Calculated properties

Crystal; Symmetry; System; Theory; Remark; Result; expt.
palmierite-type barium orthovanadate; -; -; r²SCAN+D4; the highest polar mode's; TO phonon at Γ 875 cm⁻¹; -
orthorhombic barium diiodide; Pnma; -; HSE06+D3; -; calculated band gap 4.10 eV; -
YAP (yttrium monoaluminate); -; -; HSE06+D3; -; calculated band gap 7.49 eV; -
manganese germanium phosphide; I-42d; -; revTPSS; -; volume 20.1 Å³/atom; -
BeBr2; Ibam; -; r²SCAN+rVV10; -; cohesive energy 3.42 eV per atom; cohesive energy = 220.1 kcal/mol
calcium boride; Pm-3m; -; revPBE+D3; -; formation energy -0.42 eV/atom; formation enthalpy = -28.6 kcal/mol (298 K)
GdFeO3; Pnma; -; B3LYP; -; bulk modulus 180 GPa; bulk modulus = 182 GPa (GdFeO3-type perovskite, isothermal, from high-pressure compression)
Gd5Si3; P63/mcm; -; AM05; -; volume 24.5 Å³/atom; volume = 25.19 Å³/atom (diffraction)
BaSm2Ti4O12; Pm; -; B3LYP; -; "lattice constant a 12.249 Å; lattice constant b 7.657 Å; lattice constant c 22.997 Å; cell angle β 90.55 degrees"; -
inverse spinel cobalt gallate; Imma; -; RPBE; -; volume 10.9 Å³/atom; -
EuGa2Se4; Fddd; -; optB88-vdW; -; magnetic moment 0.00 μB/atom; -
YbVO4; I41/amd; -; HSEsol; -; formation energy -3.04 eV/atom; -
Cs2In2(Te4O10)(TeO3)2; P-1; on the r2SCAN structure; G0W0@PBE; -; calculated band gap 4.99 eV; -
L21 Cu2MnAl; -; -; PBE+D3; -; magnetic moment 0.86 μB/atom; saturation moment per atom = 1 μB (extrapolated to 0 K)
InSb2S4Cl; C2/m; -; revPBE+D3; -; formation energy -0.57 eV/atom; -
alpha-ZrPt; -; -; DFT-LDA; -; "lattice constant a 3.380 Å; lattice constant b 10.234 Å; lattice constant c 4.236 Å"; -